Computed values

Within GGA-PBE, HfTiSi2 [Cmmm] is found to have a volume of 16.2 Å³ per atom.

Within GGA-PBE, rhombohedral Fe2Co4InGe [R-3m] is found to have a volume of 12.6 Å³ per atom.

orthorhombic ordered BaZr0.5Ti0.5O3 [Amm2] was studied in r²SCAN+rVV10, where its volume equals 13.9 Å³ per atom.

Within GGA-PBE, Cu4SiCO6 [C2] is found to have a volume of 14.8 Å³ per atom.

orthorhombic Pt3Ge2 [Cmcm] ([010] axis strained uniaxially by +2.4%) was studied in GGA-PBEsol, where its volume equals 16.1 Å³ per atom. When unstrained Pt3Ge2 (Pnma) is measured, the volume is 15.83 Å³/atom (diffraction).

trigonal Ga2AlAs3 [P3m1] ([11-20] axis strained uniaxially by +2%) was studied in GGA-PBEsol, where its volume equals 23.2 Å³ per atom.

tetragonal BaO2 [I4/mmm] (-1% biaxial strain in the (110) plane) was studied in GGA-PBE, where its volume equals 16.7 Å³ per atom. When unstrained BaO2 (I4/mmm) is measured, the volume is 16.33 Å³/atom (diffraction).

tetragonal ordered BaNb0.5Ta0.5O3 [P4/mmm] was studied in GGA-PBE, where its volume equals 14.0 Å³ per atom.

Within GGA-PBEsol, monoclinic ordered GdGa0.5Al0.5O3 [C2/m] is found to have a volume of 11.6 Å³ per atom.

hexagonal PbS [P6_3mc] was studied in GGA-PBE, where its volume equals 32.9 Å³ per atom. In the lab, PbS (Fm-3m) shows a volume of 25.98 Å³/atom (200 K, diffraction).

cubic ordered Ti0.5Hf0.5O2 [F-43m] (-0.5% isotropic strain within the (001) plane) was studied in GGA-PBEsol, where its volume equals 26.7 Å³ per atom.

GeSi7 [P-43m] was studied in GGA-PBE, where its volume equals 20.8 Å³ per atom.

PtCu [P4/mmm] (at 3 GPa) was studied in GGA-PBE, where its volume equals 13.8 Å³ per atom.

monoclinic ordered Na0.5Li0.5AgIn2S4 [C2] was studied in GGA-PBEsol, where its volume equals 24.1 Å³ per atom.

WC-type NbN [P-6m2] (at 2.5 GPa) was studied in LDA, where its volume equals 10.4 Å³ per atom. When NbN (P-6m2) at ambient pressure is measured, the volume is 10.44 Å³/atom (diffraction).

rhombohedral TiNbC2 [R-3m] was studied in PET-OMat-S (machine-learned potential), where its volume equals 10.8 Å³ per atom.

SnSi4C5 [Imm2] (-1% biaxial strain in the (001) plane) was studied in MACE-MPA-0 (machine-learned potential), where its volume equals 11.4 Å³ per atom.

Within GGA-PBEsol, rhombohedral ordered NiGe0.25Si0.75 [R3] (-0.5% isotropic strain within the (0001) plane) is found to have a volume of 11.5 Å³ per atom.

Au3AgIn [P3m1] (-2% biaxial strain in the (0001) plane) was studied in PET-OMat-S (machine-learned potential), where its volume equals 20.7 Å³ per atom.

cubic HfO2 (at 16 GPa) was studied in optB88-vdW, where its volume equals 10.2 Å³ per atom. Experiment gives HfO2 (Fm-3m) at ambient pressure a volume of 11.15 Å³/atom (diffraction).

Within PET-MAD-S 1.6 (machine-learned potential), monoclinic Sc2In3GaN6 [Cm] (+1.2% isotropic strain within the (001) plane) is found to have a volume of 11.8 Å³ per atom.

Within PBE+D3(BJ), demicheleite-(Br) (BiSBr) is found to have a volume of 26.8 Å³ per atom. In the lab, it shows a volume of 26.00 Å³/atom (diffraction).

Within SCAN, rhombohedral InBNSb [R3m] is found to have a volume of 17.3 Å³ per atom.

rhombohedral NaBiS2 [R-3m] (-0.5% isotropic strain within the (0001) plane) was studied in GGA-PBE, where its volume equals 24.3 Å³ per atom.

tetragonal Sr3HfTi2O9 [P4/mmm] (-1% isotropic strain within the (100) plane) was studied in SevenNet-0 (machine-learned potential), where its volume equals 12.8 Å³ per atom.

4H-SiC [P6_3mc] (+1.5% isotropic strain within the (0001) plane) was studied in MEAM (force field), where its volume equals 10.6 Å³ per atom. Experiment gives unstrained SiC (R3m) a volume of 10.35 Å³/atom (diffraction).

orthorhombic SrHfO3 [Pnma] (+3.6% isotropic strain within the (001) plane) was studied in GGA-PBEsol, where its volume equals 14.1 Å³ per atom.

monoclinic SnCO4 [Cc] (-1% isotropic strain within the (001) plane) was studied in PET-MAD-S 1.6+D3(BJ) (machine-learned potential), where its volume equals 11.6 Å³ per atom.

monoclinic Ba2BiPbO6 [C2/m] was studied in r²SCAN, where its volume equals 16.2 Å³ per atom.

Within MACE-MPA-0 (machine-learned potential), hexagonal NbCo6Ge6 [P6/mmm] is found to have a volume of 13.1 Å³ per atom.

orthorhombic Hf2ZrNbO8 [Pmm2] was studied in GGA-PBEsol, where its volume equals 10.7 Å³ per atom.

Ti3AlC2 MAX phase ([11-20] axis strained uniaxially by +3%) was studied in PET-MAD-S 1.6 (machine-learned potential), where its volume equals 13.0 Å³ per atom.